First-principles data

alpha-GeSe [Pnma]; BLYP (remark: it relaxed far from the starting structure); formation energy per atom: -0.3 eV per atom [lab value: formation enthalpy = -50.3 kJ/mol (298.15 K, fluorine combustion calorimetry)]
chalcopyrite-type zinc silicon phosphide; vdW-DF2; rigidity modulus μ of the isotropic aggregate: 51.1 GPa; Young's modulus (isotropic average): 123 GPa; Poisson coefficient ν in the isotropic approximation: 0.206; elastic constant C11: 118 GPa; elastic constant C12: 42.0 GPa; elastic constant C13: 47.9 GPa
rock salt lanthanum monotelluride; DFT-LDA; incompressibility: 66 GPa [lab value: bulk modulus = 60.6 GPa]
K₃B₆O₁₀Br [R3m], based on the r2SCAN crystal structure; DD-RSH-CAM with spin-orbit coupling; calculated band-gap energy: 8.7 eV
γ-copper(I) bromide; GGA-PBEsol; static dielectric constant ε0: 9 [lab value: static permittivity = 7.9 (295 K)]
KI [Fm-3m]; vdW-DF-cx; mean atomic volume: 44 Å³ per atom [lab value: volume = 43.78 Å³/atom (diffraction)]
potassium niobate [Pm3̄m]; HSE06+D3; formation energy per atom: -2.6 eV per atom [lab value: KNbO3 (orthorhombic perovskite, Amm2): formation enthalpy = -1336 kJ/mol (powder, 298 K, oxide melt solution calorimetry with thermochemical cycle)]
Pb2(VO)3(SeO3)5 [Pnma]; r2SCAN0; calculated minimum direct energy gap: 5.19 eV